Within PBEsol, BaSrScHfO6 (F-43m, cubic) is found to have a mean atomic volume of 14 Å³ per atom.
Ta2TiMoSi4 (Pmm2, orthorhombic) was studied in r2SCAN, where its DOS within ~0.2 eV of E_F equals 0.394 states/eV per atom.
Within PET-OMat-S (machine-learned potential), ZrPdAuIn (F-43m) is found to have a formation energy per atom of -0.6 eV atom⁻¹.
Within BLYP, La9Mn2Sn3 (P-3m1, trigonal) is found to have a DOS within ~0.4 eV of E_F of 0.753 states/eV per atom.
Within r²SCAN+D3(BJ), In3Ga5Se5S3 (P3m1, trigonal) (biaxially strained by +0.75% in the (0001) plane) is found to have an average electron effective mass of 0.16 m0.
Na2SrSe2 (P-3m1, trigonal) was studied in r2SCAN, where its softest optical mode frequency at q = 0 (negative if unstable) equals 91.67 1/cm.
Se3Te2 (Cc) was studied in HSE06+D3(BJ), where its computed minimum vertical band gap equals 1.612 eV. When Te0.4Se0.6 (alloy, P3121) is measured, the band gap is 1.25 eV (film, transmittance and reflectance).
LaF2I (R-3m) (+1.5% biaxial strain in the (0001) plane) was studied in r²SCAN+D3(BJ), where its lattice parameter along the a axis equals 4.271 angstrom, its lattice parameter c equals 34.29 angstrom, its ρ equals 5.588 g/cm3, its mean distance to the closest neighbouring atom equals 2.650 angstrom, its minimum first-shell coordination distance d_min of La equals 2.391 angstrom and its maximum distance from La to its first-shell neighbors equals 2.698 angstrom.
wurtz-stannite Cu2FeSiS4 (ferromagnetic alignment) was studied in WC, where its net magnetization equals 0.5 μB per atom.
RuAl5 (P-3m1, trigonal) was studied in MS0, where its DOS within ~0.2 eV of E_F equals 0.407 states/eV per atom.
Within rVV10, CS2 (P4_2/mnm, tetragonal) (at p = 2 GPa) is found to have an average electron effective mass of 0.81 m0.
MnN (I4/mmm) was studied in r²SCAN+SOC, where its DOS within ~0.4 eV of E_F equals 0.298 states/eV per atom, its largest atomic spin magnetic moment equals 3.419 Bohr magnetons and its maximum absolute site-resolved orbital moment m_orb equals 0.004 Bohr magnetons. Measurements on MnN (θ, tetragonally distorted rocksalt, I4/mmm) find an ordered moment of 3.3 μB (for Mn, 298 K, neutron powder diffraction).
Mg3Y2CuAu (P1, triclinic) was studied in SevenNet-l3i5 (machine-learned potential), where its formation energy per atom equals -0.3 eV atom⁻¹.
Within HSE06, FeCo3Ru4Ni6 (Pm, monoclinic) (remark: doubtful: the cell isn't fully relaxed) is found to have a formation energy per atom of 0.0 eV atom⁻¹.
Within HSE06, CaPd6Bi (Cmmm, orthorhombic) (ordered, space group Cmmm) is found to have a computed band gap of 0.0 eV.
Within PET-MAD-S 1.6 (machine-learned potential), Ba2WGaO6 (Fm-3m, cubic) is found to have a Hill shear modulus of 94.51 GPa, a modulus of elasticity (Hill average) of 236.3 GPa, a single-crystal elastic constant C11 of 255.7 GPa, a single-crystal elastic constant C12 of 108.5 GPa, a single-crystal elastic constant C44 of 111.7 GPa and an isotropic Poisson ratio (VRH) of 0.250.